DFT results

Y5Au4Al in P4/mmm, (110) surface, 10.1 Å film
functional: GGA-PBEsol
remark: doubtful
electronic density of states near the Fermi level (within about 0.2 eV): 0.807 states/eV per atom

CsCd2BO3Cl2 in R32
functional: SevenNet-l3i5 (machine-learned potential)
bulk modulus B_0: 21 GPa

Cd₂HgSe₃ in I4̄m2, Cl_Se center (next to 4 Cd), 1 in 15
functional: LDA
remark: doubtful: it includes the strain energy of another functional's geometry
substitution energy E_sub: 0.0 eV

Rb2RuCl5Br in I4mm, (100) surface, 14.1 Å film
functional: HSE06
highest spin magnetic moment among all atomic sites: 1.560 μB

Ba₆Sr₂Pd in Fm3̄m
functional: HISS
theoretical VBM–CBM gap: 0.0 eV

Zr2Ti2C3 in C2/m, (001) surface, 15.8 Å film
functional: r²SCAN
surface energy per unit area: 2.1 J/m^2

NbW₂ in P3̄m1, (101̄0) slab, 7.8 Å film
functional: LDA
remark: doubtful: it includes the strain energy of another functional's geometry
surface energy per unit area: 3.6 J/m^2

InGa2As2Sb in I-4m2
functional: GGA-PBEsol
bulk modulus B_0: 58 GPa

Mg₂ZnCoF₈ in P1̄
functional: GGA-PBEsol
volume per atom: 11 Å3/atom

Zn5S3Se2 in R3m, P substituting for S (site 2 of 3), 11.1% P
functional: HSE06
remark: doubtful: the k-mesh, or the interpolation on it, may be too coarse
theoretical largest gap near E_F: 2.630 eV
total magnetization of the cell: 0.000 μB
highest spin magnetic moment among all atomic sites: 0.000 μB

CaPdCuGa2 in I-4m2, (100) surface, 4.2 Å film
functional: r²SCAN
average nearest-neighbor distance: 2.559 angstrom
geometric slab thickness excluding atomic radii: 3.095 angstrom
shortest interatomic distance: 2.476 angstrom

Hf₃Zr₂Mn in Cmmm, (100) slab, 9.7 Å film
functional: GGA-PBEsol
electronic density of states near the Fermi level (within about 0.2 eV): 1.298 states/eV per atom

Li₂HfZr₃N₆ in Cm
functional: PET-OMat-S (machine-learned potential)
volume per atom: 12 Å3/atom

Ag₃Cu₄ in I4/mmm
functional: HSE12s
electronic density of states near the Fermi level (within about 0.2 eV): 0.229 states/eV per atom

Ga₂Ti₂O₇ in P2₁/c, V_O⁰ center (site 1 of 4), 44-atom cell, from the pure elements
functional: LDA
remark: doubtful: it includes the strain energy of another functional's geometry
formation energy E_f: 5.9 eV

tetragonal yttrium digermanate
functional: HSE06
cell parameter a: 6.810 angstrom
lattice parameter c: 12.40 angstrom
mass per unit volume: 5.024 g/cm³
average nearest-neighbor distance: 1.834 angstrom
average nearest-neighbor distance around Ge (CN = 4): 1.754 angstrom
experiment: a = 6.802 Å

Hf4InGaN2 in P-6m2, (11-20) surface, 8.0 Å film
functional: MS-B86bl
remark: doubtful: it includes the strain energy of another functional's geometry
surface energy per unit area: 1.9 J/m^2

FePt₃ in I4/mmm, V_Fe⁰ center, 32-atom cell, Fe-rich
functional: GGA-PBEsol
formation energy E_f: 1.8 eV

Mn₂FeCoN₄ in I4̄, Cu_Co center, 1 in 4
functional: GGA-PBEsol
electronic density of states near the Fermi level (within about 0.4 eV): 0.763 states/eV per atom

YAlSi in I4₁md, (110) slab, 5.7 Å film
functional: r²SCAN
surface energy per unit area: 1.2 J/m^2

Sc3HfPd4 in R-3m, (11-20) surface, 11.6 Å film
functional: HSE06
electronic density of states near the Fermi level (within about 0.2 eV): 0.507 states/eV per atom

NiAuSn₃ in P2₁/c, (001) slab, 8.4 Å film
functional: LDA
remark: doubtful: it includes the strain energy of another functional's geometry
surface energy per unit area: 0.8 J/m^2

Ga₂ScIn₃N₆ in P1
functional: GGA-PBEsol
remark: doubtful: it relaxed to a cell whose proportions differ from the given one's by over 8%
harmonic average of the effective mass of holes over crystal directions: 0.384 m₀
enthalpy of mixing ΔH_mix from the Imm2 end members GaIn₂N₃ and GaSc₂N₃: -0.355 meV/atom

L12 Ni₃Ge, (111) slab, 6.1 Å film
functional: GGA-PBEsol
electronic density of states near the Fermi level (within about 0.2 eV): 1.279 states/eV per atom

TiCu₃S₄ in I4̄2m
functional: OFR2
electronic density of states near the Fermi level (within about 0.4 eV): 0.733 states/eV per atom

Mg₂CdZn₅O₈ in P3m1, Cd_Mg⁰ center (site 2 of 2), 48-atom cell, from the pure elements
functional: r²SCAN+D3(BJ)+SOC
remark: doubtful: it includes the strain energy of another functional's geometry
formation energy E_f: 3.5 eV

La₄ZnAl₂ in R3̄m, (101̄1) slab, 4.5 Å film
functional: GGA-PBEsol
work function Φ: 2.7 eV

Ga₆N₃P₂As in Pm, V_N⁰ center (site 2 of 3), 24-atom cell
functional: HSE12s
electronic density of states near the Fermi level (within about 0.4 eV): 0.085 states/eV per atom

DyCuOSe in P4/nmm, (101) slab, 3.5 Å film
functional: r²SCAN
remark: not the ground state; doubtful: the cell isn't fully relaxed
work function Φ: 3.9 eV

In₄SnTe₅ in I4/mmm, (100) slab, 6.6 Å film
functional: optB88-vdW
electronic density of states near the Fermi level (within about 0.2 eV): 0.419 states/eV per atom

Ta₄NbWP₆ in Imm2
functional: r²SCAN
cell parameter a: 3.302 angstrom
b-axis length: 6.577 angstrom
lattice parameter c: 17.20 angstrom

SnPtSe₄ in P3̄m1, V_Se⁰ center (site 1 of 4), 48-atom cell, from the pure elements
functional: rVV10
formation energy E_f: 1.9 eV